DFT results

Task: estimate the DFT (r2SCAN) result for double perovskite La₂MnCrO₆.
Answer: largest atomic moment 3.27 μB, magnetisation 0.00 T and lead of parallel spins over the best other order -30.8 meV per magnetic atom

Task: estimate the DFT (r2SCAN) result for Li₂TcCl₆ [C2, #5].
Answer: largest atomic moment 2.06 μB, magnetisation 0.00 T and lead of parallel spins over the best other order -5.4 meV per magnetic atom

Task: estimate the r²SCAN+U result for VMoO₅ [P4/n, #85].
Answer: largest atomic moment 0.69 μB and lead of parallel spins over the best other order -7 meV per magnetic atom
Experiment gives it an ordered moment of 0.41 μB (for V, 2 K, neutron powder diffraction).

Task: estimate the DFT (r2SCAN) result for BaMnSb2 [Imm2].
Answer: largest atomic moment 4.20 μB, magnetisation 0.00 T and lead of parallel spins over the best other order -304 meV per magnetic atom
Measurements on BaMnSb2 (I4/mmm) find an ordered moment of 3.95 μB (for Mn, at 4 K, by neutron diffraction, on a single crystal).